Simulation summary

GaB2As3 in P3m1 / PBEsol / E_form 0.07 eV/atom
Sn3SiO8 in P2/m / PBEsol / theoretical Eg 1.35 eV
ScIn2AlO6 in R3, +3% uniaxial strain along [1-100], other dimensions held / PBEsol / theoretical smallest valence-to-conduction band gap at the same k-point 2.373 eV
tantala (Ta2O5) in Pmm2, +1.6% uniaxial strain along [010] / PET-OMat-S+D3(BJ) (machine-learned potential) / strain energy Es 1.972 meV per atom / uniaxial normal stress (compression negative) 3.035 GPa
aluminium vanadate (AlVO4) in P6_3mc / PBEsol (remark: doubtful) / orientationally averaged effective hole mass (harmonic average) 1.971 m0
α-magnesium metal, -2.4% biaxial strain in the (11-20) plane / vdW-DF-cx (remark: without LO-TO splitting) / top zone-centre optical mode 268 cm-1; vs expt.: unstrained Mg (hcp, P63/mmc): highest zone-centre phonon 7.23 THz (290 K, Γ3+ mode, from force-constant fit to measured phonon data)
Ta3NbCN3 in Cm, at 6 GPa / r2SCAN / longest N–X distance (X = first-shell neighbor) 2.098 angstrom / ΔV/V -2.343 %
TaMoCuAl5 in P4/mmm, -1% biaxial strain in the (001) plane / r2SCAN / mean density of states in a window of roughly ±0.2 eV centred on EF 0.342 states/eV per atom / strain energy Es 3.418 meV per atom / avg. in-plane stress (+ = tension) -3.751 GPa
La2ScV in Pmm2 / LDA / atomic volume 24.3 A^3/atom
B6N5Sb in R32 / GFN1-xTB (tight binding) (remark: doubtful: it relaxed to a cell whose proportions differ from the given one's by over 8%) / atomic volume 10.7 A^3/atom
alpha-quartz silicon dioxide / PBEsol / shear modulus (VRH average) 39.33 GPa / Hill Young's modulus EH 83.37 GPa / energy difference ΔE with respect to the C2221 phase -0.65 meV per atom; vs expt.: shear modulus 44.1 GPa (single crystal, Hill average of measured single-crystal constants), Young's modulus 76 GPa (quartz, single crystal, whisker, tensile along whisker axis)
Mg2GaAl3O8 in Cm / MACE-MPA-0+D3(BJ) (machine-learned potential) / E_form -2.81 eV/atom
zinc-blende aluminum nitride, on the lattice of GaN / PBEsol / average high-frequency dielectric constant 4.816; vs expt.: unstrained AlN (zinc blende, F-43m): electronic permittivity 4.2
24R-silicon carbide in R3m, +3.6% biaxial strain in the (0001) plane / LDA / lattice parameter a 3.178 angstrom / c-axis lattice parameter 59.76 angstrom / ρ 3.058 g/cc / avg. NN distance rNN 1.887 angstrom / shortest center-to-vertex distance in the C coordination polyhedron 1.886 angstrom / longest C–X distance (X = first-shell neighbor) 1.933 angstrom; vs expt.: unstrained SiC (21R (ccchcch stacking), R3m): a = 3.073, c = 52.78 Å (hexagonal axes); unstrained SiC (6H, P63mc): density 3.211 g/cm³ (300 K)
Cu2InGaO4 in P-3m1 / PBE (remark: without LO-TO splitting) / top zone-centre optical mode 692 cm-1
InAlPAs in Pmm2 / PBEsol / me* 0.10 m0
Sb4GaVO10 in Cm / PBE / E_form -1.64 eV/atom
ScTaCl8 in P2 / HSE06 / theoretical Eg 3.16 eV
TiV3Co4Si4 in Pm / PET-OMat-S (machine-learned potential) / K0 195 GPa
sulvanite-type copper tantalum selenide, +1.6% uniaxial strain along [111] / r2SCAN / softest optical mode frequency at q = 0 (negative if unstable) 74.74 cm-1 / average high-frequency dielectric constant 6.526 / directionally averaged long-wavelength refractive index 2.555 / birefringence Δn (ne − no) 0.017
HfZr3Si4O4 in I4mm / MACE-MPA-0 (machine-learned potential) / shear modulus (VRH average) 98.20 GPa / Hill Young's modulus EH 250.7 GPa / elastic constant C11 338.7 GPa / elastic constant C12 133.0 GPa / elastic constant C13 92.84 GPa / elastic constant C33 367.1 GPa
CrMoB4 in P-6m2 / PBEsol / theoretical Eg 0.00 eV
Li3InF6 in Fm-3m / r2SCAN / ρ 3.305 g/cc / avg. NN distance rNN 2.114 angstrom / lattice parameter a 7.946 angstrom / Li-site bond distance averaged over the first neighbor shell 2.633 angstrom
SnBi4Te7 in P-3m1, -1.5% biaxial strain in the (0001) plane / rev-vdW-DF2 / atomic volume 33.9 A^3/atom
InAlSe3 in P6_3/mmc / r2SCAN / theoretical smallest valence-to-conduction band gap at the same k-point 0.535 eV
manganese iodide (MnI2), two-dimensional structure / HSE06 / EA 3.14 eV
AuCdSn2 in P-3m1 / PET-OMat-S (machine-learned potential) / shear modulus (VRH average) 9.98 GPa / Hill Young's modulus EH 27.73 GPa / elastic constant C11 57.92 GPa / elastic constant C12 37.43 GPa / elastic constant C13 27.55 GPa / elastic constant C33 73.78 GPa
InGa2As3 in P6_3mc / PET-OMat-S (machine-learned potential) / elastic constant C44 27.04 GPa / νH 0.256 / empirically estimated Vickers hardness 4.762 GPa / longitudinal sound speed in the polycrystalline material 4.323 km/s / shear sound speed (polycrystalline) 2.476 km/s / elastic Debye temperature θD 277.2 K
AgNi2Sn in Fm-3m / revPBE / atomic volume 15.3 A^3/atom
wurtzite InP in P63mc / GW (G₀W₀@PBE) / theoretical smallest valence-to-conduction band gap at the same k-point 1.150 eV; vs expt.: InP (P63mc): band gap 1.42 eV (nanostructure, 300 K, photoluminescence)
Bi4S3Te3 in C2/m / PBE+D3(BJ) / atomic volume 30.3 A^3/atom
BaSrBi in I4/mmm, -1% biaxial strain in the (001) plane / PBE+rVV10L / theoretical Eg 0.00 eV